compound & space group & case & method & average volume per atom [Å^3/atom] & experiment \\
\hline
HfO$_4$Sn & C2/m & - & PET-OMat-S (machine-learned potential) & 14.7 & - \\
Nb4Al3 & I4/mmm & - & r²SCAN & 17.4 & - \\
Te$_4$Ti$_3$ & C2/m & at 3 GPa & PET-OMat-S (machine-learned potential) & 23.2 & - \\
BaAg2SnTeS2Se & P1 & - & r²SCAN & 28.5 & - \\
Ti6PtIn & Pm-3 & at 1.5 GPa & r²SCAN & 16.6 & - \\
AuLa$_2$Si$_2$Zn & P$\bar{6}$m2 & - & r²SCAN & 23.1 & - \\
CGa$_4$I$_6$O & R3m & at 1 GPa & r²SCAN+D4 & 32.8 & - \\
Mg2HgBN3 & I4/mmm & - & r²SCAN & 12.1 & - \\
AlAgF6 & R-3 & - & SevenNet-l3i5 (machine-learned potential) & 13.0 & - \\
BGa$_3$N$_3$P & Cm & - & r²SCAN & 11.9 & - \\
Fe$_3$Pt & P4/mmm & - & AM05 & 12.3 & Fe3Pt (Pm-3m): volume 14.49 Å³/atom (diffraction) \\
In3Al2As5 & R-3m & - & PBEsol & 20.8 & - \\